| formula | symmetry | method | V/N [Å^3/atom] | experimental value |
|---|---|---|---|---|
| Al2Au2Sr | #129 | DFT-PBEsol | 20.8 | - |
| Ti2V3Si4 | P21/c | DFT-r2SCAN | 13.7 | - |
| HfPtSe3Te | C2/m | rev-vdW-DF2 | 24.7 | - |
| Cd4Rb4O2Se3S | #1 | MACE-MPA-0 (machine-learned potential) | 27.8 | - |
| AlIn4N2As3 | #160 | r²SCAN+rVV10 | 21.5 | - |
| KSnFI2 | P21/m | r²SCAN+D3(BJ) | 31.8 | - |
| Al5CoNi | #123 | DFT-PBEsol | 14.1 | - |
| Al2GaMn | #139 | DFT-PBEsol | 13.8 | - |
| Nb3Ir4Zn | P4/mmm | PET-OMat-S (machine-learned potential) | 15.7 | - |
| AgAuSr | #187 | DFT (LDA) | 24.1 | - |
| MgCd2Sn2Se5 | R3m | MACE-MPA-0 (machine-learned potential) | 24.7 | - |
| In6Rh4Sc3Hf3 | #38 | DFT-r2SCAN | 19.6 | - |
| L12 Ni3Fe | - | DFT-r2SCAN | 10.8 | volume 11.14 Å³/atom (diffraction) |
| LiZn3Sc8Ni4 | I4/mmm | GAM | 18.1 | - |
| MgGaZn2 | #2 | DFT-PBEsol | 16.4 | - |
| LaCo4B4 | P42/n | DFT-PBEsol | 10.4 | - |